Simulation summary

## cubic ordered AlSb0.25As0.75 (space group P-43m)
PET-MAD-S 1.6 (machine-learned potential) results
volume: 25 Å³ per atom

## orthorhombic PtAgCu2 (space group Pmm2), (1 1 0) facet, film 6.6 angstroms in thickness
DFT (r2SCAN) results
mean distance to the nearest neighbour: 2.590 Å
distance between the film's outermost nuclei: 4.751 Å
shortest distance between two atoms: 2.560 Å

## monoclinic In4Ga3As7 (space group Cm), neutral As vacancy (site 4 of 7), 42 atoms per supercell
DFT (PBEsol) results
calculated gap between filled and empty levels: 0.000 eV

## triclinic ordered Hf6AsS9.5Se1.5 (space group P1), far configuration
MACE-MPA-0+D3(BJ) (machine-learned potential) results
interaction energy of the pair (negative for attraction): 0.027 eV

## tetragonal TiRhCoAl (space group P4mm), (1 1 0) facet, film 8.5 angstroms in thickness
MACE-MPA-0 (machine-learned potential) results
surface energy: 1.8 J/m²

## cubic VNiSi (space group F-43m), (1 1 0) facet, film 7.7 angstroms in thickness
AM05 results
electron affinity: 4.5 eV

## ilmenite nickel(II) titanate (space group R-3)
DFT (r2SCAN) results
elastic constant C44: 92.09 GPa
largest spin moment on one atom: 1.627 μB
Poisson's ratio (Hill average): 0.304
longitudinal speed of sound in a polycrystal: 7.961 km/s
transverse speed of sound in a polycrystal: 4.221 km/s
elastic Debye temperature: 651.8 K
measured: ordered moment = 2.2 μB (trigonal, for Ni, 4.2 K)

## cubic zirconium nitride fluoride (ZrNF) (space group F-43m), (1 1 0) facet, film 3.6 angstroms in thickness
DFT (PBE) results
remark: doubtful: it includes the strain energy of another functional's geometry
surface energy: 0.5 J/m²

## rhombohedral PtCu4 (space group R-3m), (10-11) facet, film 9.0 angstroms in thickness
DFT (LDA) results
work function: 5.1 eV

## indium antimonide-I
PET-OMAD-S+D3(BJ) (machine-learned potential) results
volume: 33 Å³ per atom
measured: volume = 34.12 Å³/atom (diffraction)

## monoclinic GaAl5N6 (space group Cm), C substitutional on N (site 2 of 6), 1 out of 18
SevenNet-l3i5 (machine-learned potential) results
substitution energy: 4.1 eV

## monoclinic Mo3S5Se (space group Cm), 2D sheet, N = 2 layers
PBE+D3(BJ) results
remark: doubtful
ionization potential: 5.5 eV

## BaSrTi2O6 (space group R3m)
rigid-ion Morse (force field) results
remark: doubtful: the cell and its end members may not have kept one structure
energy of mixing from BaTiO3 and SrTiO3 in the R3m structure: 5.881 meV/atom

## cubic NaCdGa2 (space group Fm-3m)
MACE-MPA-0 (machine-learned potential) results
remark: doubtful: the cell and its end members may not have kept one structure
energy of mixing from NaCd3 and NaGa3 in the Fm-3m structure: 13.91 meV/atom

## rutile germania, (1 0 0) facet, film 8.9 angstroms in thickness
DFT (PBEsol) results
ionization potential: 8.4 eV

## hexagonal Pt2Si3 (space group P6_3/mmc), neutral interstitial Pt, 30 atoms per supercell
DFT (PBEsol) results
largest shift of a host atom: 0.835 Å